We ran B3PW91 on C10H10AuN2Se8 (P-1, no. 2) and found that its calculated direct band gap is 0.618 eV. We ran HISS+SOC on Sc3Pt4Zn2 (C2/m, no. 12) and found that its near-Fermi-level density of states (DOS, window half-width ≈ 0.2 eV) is 0.313 states/eV per atom. When Hg2Mg4S3Se3 (P3m1, no. 156) is calculated with MACE-MPA-0+D3(BJ) (machine-learned potential), the bulk elastic modulus is 53 GPa. When Mg2Hg6S5Se3 (P3m1) (-1.2% biaxial strain in the (11-20) plane) is calculated with MACE-MPA-0+D3(BJ) (machine-learned potential), the strain energy Es is 1.355 meV atom⁻¹ and the avg. in-plane stress (+ = tension) is -0.668 GPa. We ran N12 on KTlI2 (R-3m, no. 166) (8 GPa) and found that its effective mass of electrons is 0.73 mₑ. In experiments on unstrained PbO2 (P42/mnm), the volume is 13.88 Å³/atom (diffraction). We ran r²SCAN on pyrite-type PbO2 (+3% strain applied along the [111] axis) and found that its volume per atom is 13.1 Å^3/atom. We ran PBEsol on In3AlP4 (Cm) and found that its harmonic mean of the directional hole effective masses is 0.241 mₑ. When In2ZnN (Cmcm) is calculated with PBEsol, the ΔHf is 0.24 eV/atom. When D022 NbAl3 (I4/mmm) is calculated with PBEsol, the ΔHf is -0.43 eV/atom. When RhPt8 (I4/mmm, no. 139) ([001] axis strained by +1.5%, remaining dimensions unchanged) is calculated with HSE06, the near-Fermi-level density of states (DOS, window half-width ≈ 0.2 eV) is 1.455 states/eV per atom, the strain energy Es is 3.240 meV atom⁻¹ and the σ (uniaxial, tension positive) is 4.505 GPa. We ran r2SCAN+rVV10 on HgSnS2 (Amm2, no. 38) and found that its volume per atom is 22.7 Å^3/atom. When Co2Pd2Pt (I4mm, no. 107) is calculated with EAM (force field), the elastic stiffness coefficient c44 is 89.36 GPa, the Poisson's ratio νH in the Hill approximation is 0.368, the vL (polycrystal) is 4.677 km s⁻¹, the polycrystalline transverse sound velocity is 2.139 km s⁻¹ and the Debye temperature from elastic wave velocities is 302.9 K.